| Compound | Symmetry | System | Functional | Remark | Result | experiment |
|---|---|---|---|---|---|---|
| MgSnPSb | I212121 | on the lattice of MgSnPAs | LDA | - | theoretical Eg^dir 0.534 eV | - |
| Cd3 Mn1 O4 | #47 | - | AM05 | not the ground state | total magnetic moment per atom 0.61 μB per atom | - |
| Al3 As1 Ga1 P3 | #25 | - | BEEF-vdW | - | enthalpy of formation -0.55 eV/atom | - |
| Ni3In2Ge | P6/mmm | - | OFR2 | - | electronic DOS in a window of about ±0.2 eV centered on the Fermi energy 0.554 states/eV per atom | - |
| Ba1 Mg3 Te4 | #221 | - | HSE06 | - | volume 31.6 Å^3/atom | - |
| C1 N2 Ta3 Ti3 | #156 | - | r²SCAN+SOC | - | enthalpy of formation -1.09 eV/atom | - |
| Ni2GeO6 | C2/m | - | HSE06 | - | theoretical band gap 2.73 eV | - |
| Bi1 In4 | #164 | +1.6% uniaxial strain along [1-100] | HSE06 | - | electronic DOS in a window of about ±0.2 eV centered on the Fermi energy 0.378 states/eV per atom; strain energy 0.847 meV atom⁻¹; uniaxial stress (tension positive) 0.648 GPa | - |
| O2 Te1 | #43 | +1% biaxial strain in the (001) plane | GGA-PBEsol | - | lowest optical phonon frequency at Γ (imaginary shown as negative) 137.4 1/cm; mean clamped-ion dielectric constant 5.062; directionally averaged long-wavelength refractive index 2.250 | unstrained O2 Te1 (alpha, tetragonal paratellurite, P41212): electronic permittivity 5.38 (single crystal, along c, 300 K, FT-IR reflectance); unstrained O2 Te1 (phase not stated): refractive index 2.26 (at 633 nm, circularly polarised light) |
| Al2 In3 N3 Sb2 | #160 | - | PET-OMat-S (machine-learned potential) | - | lowest optical phonon frequency at Γ (imaginary shown as negative) 18.16 1/cm | - |
| Mg2 Se4 Si1 | #227 | - | SevenNet-0 (machine-learned potential) | without LO-TO splitting | highest phonon wavenumber at q = 0 (without LO–TO splitting) 361 1/cm | - |
| Ba2ZnO2ClBr | I4mm | - | HISS | - | theoretical band gap 3.70 eV | - |